Computed values

We ran PBEsol on Ni3Sn in Pmmn and found that its lattice constant a is 4.207 Å, its unit cell dimension b is 5.257 Å, its c is 4.493 Å, its crystal density is 9.855 g/cc, its average nearest-neighbor distance is 2.524 Å and its minimum interatomic distance is 2.501 Å. We ran PBE on Sc3InN4 in Cmmm, no. 65 and found that its lattice constant a is 6.419 Å, its unit cell dimension b is 9.165 Å, its c is 3.233 Å, its crystal density is 5.338 g/cc, its average nearest-neighbor distance is 2.253 Å and its mean bond length at the Sc site for 6-fold coordination is 2.267 Å. When an isolated sheet of TaS2 (tantalum(IV) sulfide) (under +4% of biaxial strain in its plane) is calculated with PBE, the lattice constant a is 3.475 Å and the height difference Δz between the highest and lowest atoms is 3.045 Å. We ran PBE+D3(BJ) on Ti2CO2 in I-4m2 and found that its lattice constant a is 3.274 Å, its c is 11.71 Å, its crystal density is 3.698 g/cc, its average nearest-neighbor distance is 1.880 Å and its average interlayer spacing is 5.854 Å. We ran PBEsol on In2PAs in R3m, no. 160 and found that its lattice constant a is 4.230 Å, its c is 41.45 Å, its crystal density is 5.205 g/cc, its average nearest-neighbor distance is 2.575 Å and its minimum interatomic distance is 2.548 Å. We ran r²SCAN on Al_{Cd} (site 2 of 2) in Cd2Zn4Se3Te3 in P3m1, no. 156 (25% Al) and found that its lattice constant a is 4.280 Å, its c is 20.76 Å, its doped-site bond distance d_avg, averaged over the 4 nearest neighbours is 2.514 Å and its change in average atomic volume is -0.953 %. We ran PBEsol on a (001)-cut slab of FeCo2 (about 8 Å thick ({0001} on the underlying hexagonal axes)) and found that its lattice constant a is 2.444 Å, its unit cell dimension b is 12.88 Å, its average nearest-neighbor distance is 2.404 Å and its height difference Δz between the highest and lowest atoms is 6.309 Å. When Pb_{Na} (site 3 of 3) in Na3Li2ReO6 in C2, no. 5 (1 in 9) is calculated with PBEsol, the lattice constant a is 5.485 Å, the unit cell dimension b is 9.497 Å, the c is 5.635 Å, the doped-site bond distance d_avg, averaged over the 6 nearest neighbours is 2.427 Å and the change in average atomic volume is 3.495 %. We ran PBEsol on Co_{Ni} in CuAl2-type Ta2Ni (6.25% Co) and found that its lattice constant a is 6.156 Å, its c is 4.815 Å, its doped-site bond distance d_avg, averaged over the 10 nearest neighbours is 2.561 Å and its change in average atomic volume is -0.061 %. When Mn substituting for Ti in TiPtSi in F-43m (25% Mn) is calculated with PBE, the lattice constant a is 5.888 Å, the doped-site bond distance d_avg, averaged over the 4 nearest neighbours is 2.563 Å and the change in average atomic volume is -0.437 %. Experiment gives CdTe (F-43m) a = 6.48 Å (β, cubic) and a density of 5.84 g/cm³. We ran PBEsol on CdTe (cadmium telluride) and found that its lattice constant a is 6.470 Å, its crystal density is 5.886 g/cc, its average nearest-neighbor distance is 2.802 Å and its minimum interatomic distance is 2.802 Å. Experiment gives Rb2SnCl6 (Fm-3m) a = 10.12 Å (K2PtCl6 type (J11)). We ran r²SCAN on vacancy-ordered double perovskite Rb2SnCl6 in Fm-3m and found that its lattice constant a is 10.18 Å. When Cd substituting for In (4-fold site) in In2NAs in P3m1 (25% Cd) is calculated with PBE, the lattice constant a is 3.794 Å, the c is 6.944 Å, the average nearest-neighbor distance at the doped site is 2.234 Å and the change in average atomic volume is -2.833 %. We ran r2SCAN+D3(BJ) on In4Se3S in Cm, no. 8 and found that its lattice constant a is 34.20 Å, its unit cell dimension b is 3.986 Å, its c is 6.899 Å, its crystal density is 5.250 g/cc, its average nearest-neighbor distance is 2.600 Å and its β (conventional cell) is 101.6 deg. We ran PBEsol on Y_{Ba} in Ba2CaWS6 in I4/m, no. 87 (1 in 6) and found that its lattice constant a is 6.760 Å, its c is 10.35 Å, its doped-site bond distance d_avg, averaged over the 8 nearest neighbours is 3.056 Å and its change in average atomic volume is -2.983 %. We ran r²SCAN on Al_{Na} in rock-salt sodium hydride (1 in 16) and found that its lattice constant a is 4.851 Å, its doped-site bond distance d_avg, averaged over the 6 nearest neighbours is 2.506 Å and its change in average atomic volume is 4.073 %. We ran PBEsol on Ti_{In} in Ag3In2BiO6 in C2/m, no. 12 (1 in 6) and found that its lattice constant a is 5.828 Å, its unit cell dimension b is 10.10 Å, its c is 6.603 Å, its doped-site bond distance d_avg, averaged over the 6 nearest neighbours is 2.004 Å and its change in average atomic volume is -1.400 %. When Sc_{Nb} (site 1 of 3) in TaNbC in P3m1, no. 156 (8.33% Sc) is calculated with PBEsol, the lattice constant a is 3.105 Å, the c is 14.83 Å, the doped-site bond distance d_avg, averaged over the 3 nearest neighbours is 2.257 Å and the change in average atomic volume is 0.401 %. When Ga5InP5As in P1, no. 1 is calculated with PBEsol, the lattice constant a is 3.903 Å, the unit cell dimension b is 6.890 Å, the c is 10.35 Å, the crystal density is 4.464 g/cc, the average nearest-neighbor distance is 2.323 Å and the mean bond length at the In site for 4-fold coordination is 2.532 Å. In the lab, ZnSe (P63mc) shows a = 3.98, c = 6.53 Å (wurtzite). When wurtzite zinc(II) selenide in P6_3mc, no. 186 is calculated with PBEsol, the lattice constant a is 3.974 Å and the c is 6.526 Å. We ran PBEsol on Al_{Ge} (site 1 of 7) in SnGe7C4 in Cm, no. 8 (1 in 21) and found that its lattice constant a is 13.43 Å, its unit cell dimension b is 3.442 Å, its c is 8.598 Å, its doped-site bond distance d_avg, averaged over the 2 nearest neighbours is 2.069 Å and its change in average atomic volume is -0.221 %. We ran PBEsol on S substituting for Ge (site 1 of 5) in SiGe in Imm2 (10% S) and found that its lattice constant a is 3.890 Å, its unit cell dimension b is 3.872 Å, its c is 28.77 Å, its doped-site bond distance d_avg, averaged over the 4 nearest neighbours is 2.838 Å and its change in average atomic volume is 1.929 %. When Pt4S2Se5Te in Cm, no. 8 is calculated with PBE+D3(BJ), the lattice constant a is 11.85 Å, the unit cell dimension b is 3.750 Å, the c is 11.81 Å and the β (conventional cell) is 113.3 deg. We ran PBEsol on Al_{Si} in MoGeSi in I4mm, no. 107 (1 in 9) and found that its lattice constant a is 3.244 Å, its c is 8.047 Å, its doped-site bond distance d_avg, averaged over the 10 nearest neighbours is 2.679 Å and its change in average atomic volume is 0.555 %. When SnGe7 in R3m is calculated with r²SCAN, the lattice constant a is 4.097 Å and the c is 40.20 Å. We ran PBE on In_{Zr} in tetragonal zirconium dioxide (1 in 8) and found that its lattice constant a is 3.649 Å, its c is 5.273 Å, its doped-site bond distance d_avg, averaged over the 4 nearest neighbours is 2.128 Å and its change in average atomic volume is 1.423 %. When In_{Cd} in Mg2CdZnO4 in R3m, no. 160 (1 in 4) is calculated with PBE, the lattice constant a is 3.114 Å, the c is 30.95 Å, the doped-site bond distance d_avg, averaged over the 6 nearest neighbours is 2.304 Å and the change in average atomic volume is 0.934 %. When ScInN2 in P4/mmm, no. 123 is calculated with PBEsol, the lattice constant a is 3.217 Å, the c is 4.602 Å, the crystal density is 6.548 g/cc, the average nearest-neighbor distance is 2.275 Å and the minimum interatomic distance is 2.275 Å. When GeSi3C3Sn in P3m1, no. 156 is calculated with PBE, the lattice constant a is 3.382 Å, the c is 11.53 Å, the crystal density is 4.530 g/cc, the average nearest-neighbor distance is 2.003 Å and the minimum interatomic distance is 1.858 Å. When AlTaO4 (Pbcn) is measured, a = 4.473, b = 11.308, c = 4.775 Å (diffraction, on the paper's own axes) and the density is 7.47 g/cm³ (alumotantite). When alumotantite (aluminium tantalate) is calculated with PBEsol, the lattice constant a is 4.474 Å, the unit cell dimension b is 11.30 Å, the c is 4.767 Å, the crystal density is 7.496 g/cc, the average nearest-neighbor distance is 1.892 Å and the minimum interatomic distance is 1.879 Å. When Zr3C2 in R-3c, no. 167 is calculated with PBEsol, the lattice constant a is 5.704 Å, the c is 16.06 Å, the crystal density is 6.554 g/cc, the average nearest-neighbor distance is 2.301 Å and the minimum interatomic distance is 2.301 Å. When Ge_{As} (site 1 of 5) in Ga5AlAs5Sb in P3m1, no. 156 (20% Ge) is calculated with PBEsol, the lattice constant a is 4.013 Å, the c is 20.34 Å, the doped-site bond distance d_avg, averaged over the 4 nearest neighbours is 2.474 Å and the change in average atomic volume is -0.108 %.